{"compound": "tetradymite-type Sb2SeTe2", "space_group": "R-3m", "system": "sheet, 2-layer-thick film", "method": "PBE+D3", "ionization potential (IP) [eV]": 4.8}
{"compound": "ZrHf2S4Te2", "space_group": "C2/m", "system": "sheet, 2-layer-thick film", "method": "PBE+D3(BJ)", "ionization potential (IP) [eV]": 5.4}
{"compound": "ordered PbS0.25Se0.5Te0.25", "space_group": "Cm", "system": "sheet, thickness 1 layer", "method": "rev-vdW-DF2", "remark": "doubtful", "ionization potential (IP) [eV]": 4.7}
{"compound": "In5P4Sb", "space_group": "R3m", "system": "(11-20) surface, 4.2 Å film", "method": "PBEsol", "ionization potential (IP) [eV]": 5.3}
{"compound": "beta-HgS", "system": "(110) facet, 12.5 Å thick", "method": "r2SCAN+rVV10", "ionization potential (IP) [eV]": 5.8, "measured": "HgS (phase not stated): ionisation energy = 5.9 eV (photoelectric threshold)"}
{"compound": "tetragonal MoSrO4", "system": "(001) facet, 12.2 Å thick", "method": "RPBE", "ionization potential (IP) [eV]": 7.0}
{"compound": "beta-PtI2", "space_group": "P21/c", "system": "(010) surface, 8.5 Å film", "method": "HSE06", "remark": "doubtful: the step to a band edge, which was taken from another method's bands, may not hold here", "ionization potential (IP) [eV]": 5.8}
{"compound": "VAlC2", "space_group": "P6_3mc", "system": "(11-20) facet, 8.2 Å thick", "method": "PBEsol", "ionization potential (IP) [eV]": 4.6}
{"compound": "Cd3SeS2", "space_group": "Cmc2_1", "system": "(110) facet, 18.8 Å thick", "method": "LDA", "ionization potential (IP) [eV]": 6.0}
{"compound": "GaInS3", "space_group": "Cm", "system": "(010) facet, 5.8 Å thick", "method": "PBE", "ionization potential (IP) [eV]": 6.2}
{"compound": "β-Sn3N4", "space_group": "P63/m", "system": "(0001) surface, 5.2 Å film", "method": "PBEsol", "ionization potential (IP) [eV]": 5.7, "measured": "Sn3N4 (Fd-3m): ionisation energy = 5.9 eV (film)"}
{"compound": "SbBr3", "space_group": "R-3", "system": "sheet, 3-layer-thick film", "method": "LDA", "ionization potential (IP) [eV]": 7.0}
{"compound": "defect stannite ZnIn2Se4", "space_group": "I-42m", "system": "(101) surface, 10.5 Å film", "method": "PBE+D3", "ionization potential (IP) [eV]": 5.7}
{"compound": "LiI", "system": "(001) film, thickness ≈ 15 Å, Ag substituted for the outermost Li", "method": "r2SCAN+rVV10", "ionization potential (IP) [eV]": 5.2}
{"compound": "CaMg2Cl6", "system": "sheet", "method": "PBE+D3(BJ)", "ionization potential (IP) [eV]": 8.2}
{"compound": "tungstenite (WS2)", "space_group": "P6_3/mmc", "system": "sheet, thickness 1 layer", "method": "optB88-vdW", "ionization potential (IP) [eV]": 5.9, "measured": "WS2 (R3m): ionisation energy = 5.74 eV (film, 1 layer)"}
{"compound": "monoclinic HfO2", "space_group": "P2_1/c", "system": "(001) facet, 7.8 Å thick", "method": "PBEsol", "ionization potential (IP) [eV]": 7.2}
{"compound": "BN", "space_group": "F-43m", "system": "(110) surface, 9.0 Å film", "method": "PBE", "ionization potential (IP) [eV]": 6.7}
{"compound": "ordered Sb2Se1.5Te1.5", "space_group": "Cm", "system": "sheet, 2-layer-thick film", "method": "LDA", "remark": "doubtful", "ionization potential (IP) [eV]": 5.5}
{"compound": "InTe", "space_group": "R3m", "system": "sheet, 3-layer-thick film", "method": "r2SCAN+D3(BJ)", "remark": "doubtful", "ionization potential (IP) [eV]": 5.1}
{"compound": "CaBa2B2O6", "space_group": "C2/m", "system": "(100) facet, 4.2 Å thick", "method": "HSE06@PBE", "ionization potential (IP) [eV]": 4.9}
{"compound": "Na2PdC2", "space_group": "P-3m1", "system": "(11-20) surface, 6.7 Å film", "method": "r2SCAN", "ionization potential (IP) [eV]": 4.0}
{"compound": "hexagonal InN", "system": "(11-20) facet, 3.6 Å thick", "method": "PBE", "ionization potential (IP) [eV]": 5.5}
{"compound": "BeZnS2", "space_group": "R3m", "system": "(11-20) surface, 7.2 Å film", "method": "PBE", "ionization potential (IP) [eV]": 6.3}